Simulation summary

Calculations on trigonal AlAs3Ga5Sb3 (space group P3m1) with HSE yield a theoretical gap between filled and empty levels of 0.145 eV.
Calculations on the point defect Mn_Co (next to 8 Co and 4 Ti) in tetragonal Co5RhTi2 (space group I4/mmm) (1 in every 20 substituted) with GGA-PBEsol yield a substitution energy of 0.2 eV.
With r²SCAN, we obtain for tetragonal BCo2 (space group I4/mcm) a net magnetic moment of 0.9 μB per atom. Measurements on it find a net moment of 0.54 μB/atom (at a low temperature, by magnetometry, on a single crystal).
Calculations on a (100)-oriented monoclinic AgBS2 surface (space group P2_1) (13.0 Å thin film) with HSE yield a theoretical smallest direct gap of 2.427 eV.